First-principles data

At the DFT-PBEsol level, κ-Fe3AlC (Pm-3m) shows a magnetic moment per atom of 0.60 μ_B/atom. According to DFT-PBE, VWS2Se2 (P3m1) has a magnetic moment per atom of 0.14 μ_B/atom. At the DFT-PBE level, G-phase Zr6Ni16Ge7 shows a magnetic moment per atom of 0.00 μ_B/atom. According to HSE03, CsNdTi2O6 (P4/mmm, #123) has a magnetic moment per atom of 0.30 μ_B/atom. According to PBE+U, Sr2CoB6O12 (R-3) has a magnetic moment per atom of 0.14 μ_B/atom. As measured, Ba2FeMoO6 (double perovskite, Fm-3m) has a saturation moment per atom of 0.3 μB (polycrystal, high-field value, low temperature, SQUID magnetometry). According to HSEsol, Ba2FeMoO6 (barium iron molybdate) (I4/mmm, #139) has a magnetic moment per atom of 0.40 μ_B/atom. At the DFT-PBE level, layered lithium nickel oxide (R-3m, #166) (under biaxial strain of +1.5% in the (0001) plane) shows a magnetic moment per atom of 0.25 μ_B/atom. At the DFT-PBEsol level, KCeHf2O6 (Amm2, #38) (external pressure of 15 GPa) shows a magnetic moment per atom of 0.10 μ_B/atom. At the DFT-PBEsol level, Co3ZnC (Pm-3m) shows a magnetic moment per atom of 0.20 μ_B/atom. According to PBE+U, Mn3ZnFe8O16 (R3m, #160) has a magnetic moment per atom of 0.89 μ_B/atom. According to DFT (LDA), TiNbCu3 (I4mm, #107) has a magnetic moment per atom of 0.00 μ_B/atom. At the PBE+U level, Cu2CrNb2O8 (C2/c, #15) shows a magnetic moment per atom of 0.31 μ_B/atom. At the DFT-r2SCAN level, Fe2PdMn (P3m1) (+1% biaxial strain in the (0001) plane) (remark: not the ground state) shows a magnetic moment per atom of 2.35 μ_B/atom. At the DFT-r2SCAN level, MnFe2PtNi8 (P4mm, #99) shows a magnetic moment per atom of 1.35 μ_B/atom. At the DFT-PBE level, CoGa2O4 (cobalt gallate) (Fd-3m, #227) shows a magnetic moment per atom of 0.00 μ_B/atom. At the DFT-HSE06 level, H2CoO2 (P-3m1, #164) (under biaxial strain of +1.6% in the (0001) plane) shows a magnetic moment per atom of 0.60 μ_B/atom. In experiments on SrRuO3 (orthorhombic perovskite, Pnma), the saturation moment per atom is 0.32 μB (single crystal, magnetization). At the LAK level, SrRuO3 (I4/mcm) shows a magnetic moment per atom of 0.40 μ_B/atom. According to DFT-PBE, Fe3PtPd4Ni4 (Pmm2) (+0.75% shear strain between [100] and [010]) has a magnetic moment per atom of 1.12 μ_B/atom. In experiments on CdCr2S4 (Fd-3m), the saturation moment per atom is 0.8571 μB. At the DFT-PBEsol level, spinel CdCr2S4 (Fd-3m) shows a magnetic moment per atom of 0.86 μ_B/atom. In experiments on BiFeO3 (perovskite), the saturation moment per atom is 0.01 μB (in a saturating field, 5 K, weak ferromagnetism of canted antiferromagnet, epitaxial film, SQUID magnetometry). According to DFT (LDA), T-phase bismuth ferrite (external pressure of 2 GPa) has a magnetic moment per atom of 0.00 μ_B/atom. At the SCAN level, cubic PbVO3 (Pm-3m) (remark: doubtful) shows a magnetic moment per atom of 0.20 μ_B/atom. According to DFT (LDA), Cd2MnTe3 (Cm, #8) (+3% uniaxial strain parallel to [010]) has a magnetic moment per atom of 0.00 μ_B/atom. At the rev-vdW-DF2 level, Mn2BiCl (P4mm, #99) shows a magnetic moment per atom of 0.00 μ_B/atom. At the DFT (LDA) level, CoMnAs2 (Pmn21, #31) (external pressure of 4 GPa) shows a magnetic moment per atom of 0.26 μ_B/atom.